Task: estimate the DFT-PBE result for CuPb4Se4S4 (#160).
Answer: formation energy -0.08 eV per atom

Task: estimate the PBE+D3(BJ) result for MgZnO2 (#122).
Answer: formation energy -2.06 eV per atom

Task: estimate the DFT (LDA) result for Ge2C3 (#160).
Answer: formation energy 0.81 eV per atom

Task: estimate the DFT-r2SCAN result for SrAl2ZrO6 (#123).
Answer: formation energy -3.28 eV per atom

Task: estimate the DFT-PBEsol result for anatase-type ZrO2.
Answer: formation energy -3.52 eV per atom
Experimentally, ZrO2 (phase not stated) has a formation enthalpy of -1100.6 kJ/mol (298 K).

Task: estimate the DFT-PBE result for SnSb2Te4 (#119).
Answer: formation energy -0.08 eV per atom
As measured, SnSb2Te4 (R-3m) has a formation enthalpy of -140.4 kJ/mol, or -0.2079 eV/atom (298 K, EMF).

Q: What does revPBE give for HfO2 (#29)?
A: The formation energy is -3.26 eV per atom.
In the lab, HfO2 (phase not stated) shows a formation enthalpy of -266 kcal/mol, or -3.84 eV/atom (298 K).

Task: estimate the MACE-MPA-0 (machine-learned potential) result for BaSrRuHfO6 (#216).
Answer: formation energy -2.72 eV per atom

Q: What does DFT-PBE give for Na4BN2Cl (#123)?
A: The formation energy is -0.68 eV per atom.

Q: What does MACE-MPA-0 (machine-learned potential) give for In2PN (#156)?
A: The formation energy is 0.03 eV per atom.

Task: estimate the PBEsol+D3(BJ)-ATM result for InGaS2 (#187).
Answer: formation energy -0.64 eV per atom

Q: What does PBE+U give for PbV3O4F6 (#225)?
A: The formation energy is -2.54 eV per atom.

Task: estimate the DFT-r2SCAN result for LaHfNO2 (#51) (remark: doubtful).
Answer: formation energy -2.99 eV per atom

Q: What does PBEsol+D3(BJ) give for Ga3NP2 (#156)?
A: The formation energy is -0.29 eV per atom.

Task: estimate the PBE+U result for Sr6Cr5PtO18 (#156).
Answer: formation energy -2.47 eV per atom

Task: estimate the MACE-MPA-0 (machine-learned potential) result for NbCu5 (#167).
Answer: formation energy 0.15 eV per atom

Q: What does DFT-PBE give for NaLiNb2O6 (#155)?
A: The formation energy is -2.51 eV per atom.

Q: What does DFT-PBE give for CsBiO2 (#99) (remark: doubtful: it includes the strain energy of another functional's geometry)?
A: The formation energy is -1.06 eV per atom.

Q: What does AM05 give for Ir2ZnB2 (#139) (remark: doubtful: it includes the strain energy of another functional's geometry)?
A: The formation energy is -0.31 eV per atom.

Task: estimate the PBE+U result for EuAu5Si3 (#63).
Answer: formation energy -0.26 eV per atom

Task: estimate the DFT-PBEsol result for PNbO4 (Cmmm).
Answer: formation energy -2.11 eV per atom

Q: What does DFT-PBE give for AuZn2InSe4 (#121)?
A: The formation energy is -0.49 eV per atom.

Q: What does DFT-PBE give for HfGeN2 (#123)?
A: The formation energy is -0.50 eV per atom.

Q: What does PET-OMAD-S (machine-learned potential) give for L12 Pt3Ga?
A: The formation energy is -0.45 eV per atom.
When it is measured, the formation enthalpy is -165 kJ/mol, or -0.428 eV/atom (powder, direct synthesis calorimetry at 1373 K).

Task: estimate the DFT-PBEsol result for ThY (#221).
Answer: formation energy 0.15 eV per atom

Task: estimate the DFT (LDA) result for NiWO4 (P2/c) (spins ferromagnetic) (remark: doubtful: it includes the strain energy of another functional's geometry).
Answer: formation energy -1.96 eV per atom
Experimentally, NiWO4 (P2/c) has a formation enthalpy of -1130 kJ/mol (298 K, Kubaschewski's thermochemical tables).

Task: estimate the SevenNet-l3i5 (machine-learned potential) result for MoCoNiSi6 (I4mm).
Answer: formation energy -0.39 eV per atom

Q: What does DFT-r2SCAN give for AgSbOTe (#156) (remark: doubtful: it includes the strain energy of another functional's geometry)?
A: The formation energy is -0.10 eV per atom.

Task: estimate the PBE+D3(BJ) result for Cr2O3S3 (Cmm2).
Answer: formation energy -0.80 eV per atom

Q: What does DFT-r2SCAN give for Ge4SSeTe2 (#8) (remark: doubtful: it includes the strain energy of another functional's geometry)?
A: The formation energy is -0.09 eV per atom.

Q: What does DFT-PBE give for Cd3S3O10 (P21) (remark: doubtful: it includes the strain energy of another functional's geometry)?
A: The formation energy is -1.22 eV per atom.

Task: estimate the DFT-PBE result for TiTaAl2 (#123) (remark: doubtful: it includes the strain energy of another functional's geometry).
Answer: formation energy -0.32 eV per atom